Computed values

| crystal | space group | case | functional | remark | result | measured |
|---|---|---|---|---|---|---|
| Ce1 O6 Th2 | Immm | - | HSE06 | - | calculated E$_g$^dir 3.517 eV | - |
| β-MgCl2 | P-3m1 | - | MACE-MPA-0 (machine-learned potential) | doubtful: it includes the strain energy of another functional's geometry | formation energy -1.97 eV atom⁻¹ | MgCl2 (R-3m): formation enthalpy -641.4 kJ/mol (298 K, experimental value from the JANAF tables) |
| Bi$_2$O$_2$Se (bismuth oxyselenide) | I4/mmm | (101) surface, 3.7 Å thick film | PBEsol | doubtful: it includes the strain energy of another functional's geometry | γ$_{surf}$ 0.61 J/m2 | - |
| Cd4 Mg1 Se6 Zn1 | Cm | neutral vacancy on the Se sublattice (site 5 of 6), 36-atom supercell | r2SCAN | - | average nearest-neighbor outward relaxation at the defect site -0.330 angstrom; largest displacement magnitude among host-lattice atoms 0.663 angstrom | - |
| MgY2GeSb | Pmc21 | - | PBEsol | - | electronic density of states near the Fermi level (within about 0.4 eV) 0.423 states/eV per atom; ΔH$_{mix}$ relative to MgY$_2$Ge$_2$ (P4/mbm) and MgY$_2$Sb$_2$ (P4/mbm) 55.47 meV/atom | - |
| CaNiPI | R3m | sheet, 3 layers | LDA | doubtful | cleaving energy 0.18 J/m2 | - |
| CsO$_2$ (cesium superoxide) | I4/mmm | N atom occupying an O lattice site, -2% biaxial strain in the (001) plane, 1/16 doping | PBEsol | - | electronic density of states near the Fermi level (within about 0.4 eV) 1.265 states/eV per atom | - |
| Mo1 Na4 O8 W1 | F$\bar{4}$3m | - | PET-OMat-S (machine-learned potential) | - | polycrystalline transverse sound velocity 2.604 km/s; θ$_D$ from the mean sound velocity 357.0 K | - |
| (100)-oriented C1 Hf1 N1 Zr1 surface | Pmn2$_1$ | 9.7 Å thick film | PBEsol | - | electron work function 3.59 eV | - |
| Ga3Al3Sb3Bi2As | Cm | - | LDA | doubtful: it includes the strain energy of another functional's geometry | formation energy -0.09 eV atom⁻¹ | - |
| M'-type yttrium tantalate | - | neutral Li in an interstitial position, 24-atom supercell | PBEsol | doubtful: the moment doesn't fit the electron count, so bands are partly filled on this k-mesh | total spin moment m$_s$ of the cell 0.827 μ_B; max. atomic spin moment m$_s$ 0.264 μ_B | - |
| Bi2 Sb1 Se3 | P$\bar{3}$m1 | Pb atom occupying a Sb lattice site, 1 of 4 replaced | MS2 | - | electronic density of states near the Fermi level (within about 0.4 eV) 0.516 states/eV per atom | - |